formula  space group  system  functional  result  experimental value
NiAs-type magnesium telluride  -  -  r²SCAN  ion-clamped dielectric constant (r²SCAN) 7.60  -
KNaLiAs  P-3m1, trigonal  -  r²SCAN  volume per atom 25.4 Å³/atom  -
Li2MgNb4Ru4Ge4  P-42m  temperature: 300  Boltzmann equation in r2SCAN  r²SCAN-calculated mean κph at room temperature 13.1 W/m-K; r2SCAN BTE phonon thermal conductivity κph in the direction of poorest heat conduction at room temperature 12.66 W/m-K; κph anisotropy ratio (max/min, 300 K, r2SCAN-BTE) 1.11; r2SCAN Boltzmann-equation mean phonon linewidth relative to frequency at room temperature 0.45 %; Wigner coherence term as a fraction of the total lattice thermal conductivity at room temperature (r2SCAN, Boltzmann transport) 2.28 %  -
TaMoO4  I4_1md, tetragonal  -  r2SCAN+U  volumetric mass density 7.85 g/cm^3; decomposition energy (negative if stable) 11 meV/atom  -
K2PdS2  Immm, orthorhombic  -  GGA-PBEsol  elastic shear modulus 19 GPa; Young modulus 49 GPa  -
Y4BiTe3  Pm-3m, cubic  -  GGA-PBEsol  elastic shear modulus 30 GPa; Young modulus 78 GPa  -
(100) BaMgPt2O6 surface  Pnma, orthorhombic  -  r²SCAN  E_surf 0.94 J/m^2  -
PdPt2S3  P4_2/mmc, tetragonal  -  r²SCAN  magnetic moment per atom 0.00 μB per atom  -
ZnGa2SnP4  Pc  -  HSE06+D3  computed Eg^dir 1.90 eV; computed band gap including spin-orbit coupling 1.76 eV; volumetric mass density 4.47 g/cm^3; decomposition energy (negative if stable) 13 meV/atom  -
CsNa4Ba  F-43m, cubic  -  r²SCAN  root mean square Fermi velocity 3.29 10⁵ m/s; plasma frequency along the a axis 1.70 eV; ωp,b 1.70 eV; c-axis plasma energy ħω_p 1.70 eV  -
La6AgIn3Te14  P3  -  r²SCAN  elastic shear modulus 15 GPa; Young modulus 40 GPa  -
Cu2ZnSiSe3S  Cm, monoclinic  -  derived from AMSET without the carriers' screening of phonons (r2SCAN's bands fitted to HSE06's, with spin-orbit coupling), and from the phonons' Boltzmann equation (r2SCAN)  n-type zT_max at 600 K with κ_lat extrapolated from 300 K 0.14  -
ScHO  P2_1/c, monoclinic  -  r2SCAN+rVV10  magnetic moment per atom 0.00 μB per atom  -
MgTi4GeN4  P6_3/mmc, hexagonal  -  r²SCAN  volume per atom 10.8 Å³/atom  -
dicalcium cuprate  Immm, orthorhombic  -  r2SCAN+U+rVV10  volume per atom 12.3 Å³/atom  volume = 12.56 Å³/atom (diffraction)
SrCu2O3  Cmmm, orthorhombic  -  r2SCAN+U with independent particles and r2SCAN+U's gap  electronic contribution to the relative permittivity at the independent-particle level 6.00; α at λ = 589 nm 29.02 per μm  -
Be7SnTe8  P3m1  -  HSE  computed Eg^dir 2.51 eV  -
Pd2HfS6  P-3m1  -  HSE  computed energy band gap 1.06 eV  -
(101) Li2CuSb surface  P4/nmm, tetragonal  -  r²SCAN  E_surf 0.47 J/m^2  -
CaY4ReIr2AlH24  R3m, rhombohedral  -  r²SCAN  elastic shear modulus 34 GPa; Young modulus 86 GPa  -
PtO  P42/mmc  -  r2SCAN, with independent particles  film k at 248 nm 1.61; real part of the film's complex refractive index at 248 nm 1.38  -
BaBe3O4  P-62c, hexagonal  -  r²SCAN  volumetric mass density 4.39 g/cm^3; cohesive energy 6.04 eV per atom  -
Ba2CaFeMo2O9  Pc, monoclinic  -  r²SCAN  volumetric mass density 6.04 g/cm^3; decomposition energy (negative if stable) 83 meV/atom; cohesive energy 5.73 eV per atom; total density of states (TDOS) at EF 0.15 per eV per atom  -
Ti7B10N2  R-3m, rhombohedral  -  r²SCAN  volumetric mass density 4.72 g/cm^3; decomposition energy (negative if stable) 13 meV/atom; cohesive energy 6.75 eV per atom; total density of states (TDOS) at EF 0.15 per eV per atom  -